Computed values

| Compound | Space group | System | Theory | Remark | Result | experimental value |
|---|---|---|---|---|---|---|
| zirconium tin sulfide ZrSnS4 | Imma, orthorhombic | (110) face, 10.2 Å film | LDA | - | E_vac − E_VBM 6.4 eV | - |
| NiSi2 | Fm-3m | neutral Si interstitial, 24-atom cell, Si-rich | LDA | - | ΔEf 4.3 eV | - |
| Mo3FeCo2B3 | Amm2 | - | PBEsol | - | formation energy per atom -0.4 eV per atom | - |
| cubic potassium hexabromoplatinate(IV) | - | (111) face, 5.8 Å film | SCAN | - | E_vac − E_VBM 6.6 eV | - |
| ScNbC2 | R-3m | - | AM05 | doubtful: it includes the strain energy of another functional's geometry | formation energy per atom -0.7 eV per atom | - |
| AlGa3InY3N8 | C222, orthorhombic | - | revTPSS | doubtful: it includes the strain energy of another functional's geometry | excess enthalpy over a mechanical mixture of C222 Y3In4AlN8 and C222 Y3Ga4AlN8 -1.194 meV per atom | - |
| ordered Hg0.25Zn0.75Te0.5Se0.5 | Cm, monoclinic | - | PET-MAD-S 1.6 (machine-learned potential) | - | G_VRH 20.96 GPa; Hill Young's modulus EH 55.06 GPa; maximum zone-centre vibrational frequency of the computational cell 194.6 cm-1; excess enthalpy over a mechanical mixture of Cm HgZn3Se4 and Cm HgZn3Te4 26.17 meV per atom; ν_VRH 0.314; longitudinal sound speed in the polycrystalline material 3.534 km s⁻¹ | - |
| CdO | P42/mnm | (001) surface, 3.6 Å film | r2SCAN | - | average distance from each atom to its closest neighbor 2.053 Å; separation of the film's two opposite outermost atomic planes 1.967 Å; minimum distance between any two atoms 2.053 Å | - |
| tantalum tungsten sulfide TaWS4 | P-3m1, trigonal | - | rev-vdW-DF2 | - | average DOS within approximately ±0.4 eV of the Fermi level 0.331 states/eV per atom | - |
| (0001) C40 tantalum disilicide surface | - | 6.6 Å film | PBE | - | average distance from each atom to its closest neighbor 2.607 Å; separation of the film's two opposite outermost atomic planes 4.549 Å; minimum distance between any two atoms 2.557 Å | - |
| LuCuS2 | P3m1 | (11-20) surface, 5.7 Å film | PBE | - | computed direct gap Eg,dir 1.486 eV | - |
| (100) Al2GaP2N surface | Imm2, orthorhombic | 3.6 Å film | AM05 | - | E_vac − E_VBM 5.3 eV | - |
| Ge7C | P-43m, cubic | - | WC | doubtful: it includes the strain energy of another functional's geometry | ΔH_mix from the Fd-3m end members C and Ge 303.6 meV per atom | - |
| BP | P-6m2 | sheet, 1 layer | rev-vdW-DF2 | - | E_vac − E_VBM 5.2 eV | - |
| cobalt nickel tin sulfide Co2NiSn2S2 | C2/m, monoclinic | - | PBEsol | - | volume 15 A^3/atom | - |
| V6FeNi | Pm-3 | Ga substituting for Fe, 1 in 4 | revTPSS | doubtful: it includes the strain energy of another functional's geometry | substitution energy -0.1 eV | - |
| Sr2H2ClBr | P4mm | neutral H vacancy, 24-atom cell | HSE06@PBE | - | computed widest band gap in the vicinity of the Fermi level 3.318 eV; computed occupied-unoccupied gap 1.496 eV; total magnetic moment per cell 1 μB; maximum site-projected spin moment 0.041 μB | - |
| NaNbO3 | R3c | (11-20) surface, 5.5 Å film | PBEsol | - | CBM depth below vacuum 2.5 eV | - |
| tetragonal strontium molybdate | - | neutral Sr monovacancy (V_Sr), 24-atom cell | HSEsol | - | computed widest band gap in the vicinity of the Fermi level 3.474 eV; computed occupied-unoccupied gap 0.434 eV; total magnetic moment per cell 2 μB; maximum site-projected spin moment 0.520 μB | - |
| ordered InAl0.5Ga0.5S3 | R3, rhombohedral | Sn substituting for In (Sn_In) (site 1 of 2), 1 in 6 | SCAN | doubtful: the moment doesn't fit the electron count, so bands are partly filled on this k-mesh | total magnetic moment per cell 0.875 μB; maximum site-projected spin moment 0.210 μB | - |
| Cd3TeS2 | Cm, monoclinic | Sb substituting for Te (Sb_Te), 1 in 6 | r2SCAN | - | substitution energy 2.0 eV | - |
| ordered Ga1.5Al0.5O3 | R3, rhombohedral | - | HSE06 | - | computed VBM–CBM gap 5.5 eV | Ga1.5Al0.5O3 (alloy, monoclinic beta, C2/m): band gap 5.15 eV (film, XPS energy loss onset) |
| Ga2S2Te | I41md, tetragonal | Cd substituting for Ga (Cd_Ga), 1 in 12 | SevenNet-l3i5 (machine-learned potential) | - | substitution energy 0.5 eV | - |
| ordered Ga0.4Al0.6P | Imm2, orthorhombic | neutral antisite Ga on the Al sublattice (Ga_Al) (site 2 of 2), 30-atom cell, from the pure elements | PET-MAD-S 1.6+D3(BJ) (machine-learned potential) | - | ΔEf 0.4 eV | - |